DFT results

crystal	symmetry	system	method	remark	result	observed
NiLaO3	Imma	-	r²SCAN	-	density of states within about 0.2 eV of the Fermi level 0.287 states/eV per atom	-
GaCuZr	P6_3/mmc	-	r²SCAN	-	density of states within about 0.2 eV of the Fermi level 0.717 states/eV per atom	-
SnCuNi2	Fm-3m	-3% (111) biaxial strain	HSEsol	-	density of states within about 0.2 eV of the Fermi level 0.341 states/eV per atom; mean Fermi velocity 9.472 10⁵ m/s; energy relative to the unstrained cell 25.96 meV/atom; mean in-plane stress, positive in tension -11.35 GPa	-
Ni2Pt2Ge3Si	Pm	-	DFT-LDA	-	density of states within about 0.2 eV of the Fermi level 0.361 states/eV per atom	-
RuMnTa2	P4/mmm	-	DFT-LDA	-	density of states within about 0.2 eV of the Fermi level 0.922 states/eV per atom; mean Fermi velocity 2.959 10⁵ m/s; largest spin moment on one atom 0.000 μB	-
Ga2ZnSe4	R3m	-	vdW-DF3-opt2	-	density of states within about 0.2 eV of the Fermi level 0.114 states/eV per atom	-
CuSbTe2	Cmmm	-	HSE	-	density of states within about 0.2 eV of the Fermi level 0.268 states/eV per atom	-
tetrataenite (FeNi)	-	sheared by +4.5% between the [001] and [110] axes	GGA-PBEsol	-	density of states within about 0.2 eV of the Fermi level 0.643 states/eV per atom; mean Fermi velocity 4.465 10⁵ m/s; spin polarisation near the Fermi level -30.37 %; largest spin moment on one atom 2.524 μB; energy relative to the unstrained cell 9.634 meV/atom; shear stress 6.403 GPa	unstrained FeNi (alloy, Fm-3m): ordered moment 2.6 μB (for Fe, neutron diffuse scattering)
SnCuZr6	Pm-3	+2% [111] uniaxial strain	GGA-PBEsol	-	density of states within about 0.2 eV of the Fermi level 0.696 states/eV per atom; energy relative to the unstrained cell 2.775 meV/atom; uniaxial stress, positive in tension 2.358 GPa	-
FeWSc	Imma	-	GGA-PBEsol	-	density of states within about 0.2 eV of the Fermi level 0.819 states/eV per atom; spin polarisation near the Fermi level -10.03 %; largest spin moment on one atom 0.740 μB	-
β-PtTi	-	-	LAK	-	density of states within about 0.2 eV of the Fermi level 1.225 states/eV per atom; mean Fermi velocity 4.311 10⁵ m/s	-
Zr4O2SbS	P-6m2	-	r2SCAN+SOC	-	density of states within about 0.2 eV of the Fermi level 0.490 states/eV per atom	-
AlCuPt2	Pmmm	-	r²SCAN	-	density of states within about 0.2 eV of the Fermi level 0.224 states/eV per atom; mean Fermi velocity 8.912 10⁵ m/s; energy relative to the P4/mmm structure 10.92 meV/atom	-
Al3Fe5	Cmmm	-0.75% [001] uniaxial strain	HSE	doubtful: the cells may be in different spin or electronic states, so their differences needn't come from the stated change	density of states within about 0.2 eV of the Fermi level 0.302 states/eV per atom; spin polarisation near the Fermi level -9.90 %; largest spin moment on one atom 2.930 μB	-
MoRu3	Pmm2	+1% uniaxial strain along [010]	GGA-PBEsol	-	density of states within about 0.2 eV of the Fermi level 0.909 states/eV per atom; mean Fermi velocity 4.608 10⁵ m/s; energy relative to the unstrained cell 2.301 meV/atom; uniaxial stress, positive in tension 5.330 GPa	-
Cu4NiPt5	P4/mmm	-	TASK	-	density of states within about 0.2 eV of the Fermi level 0.731 states/eV per atom; spin polarisation near the Fermi level -28.88 %; largest spin moment on one atom 1.072 μB	-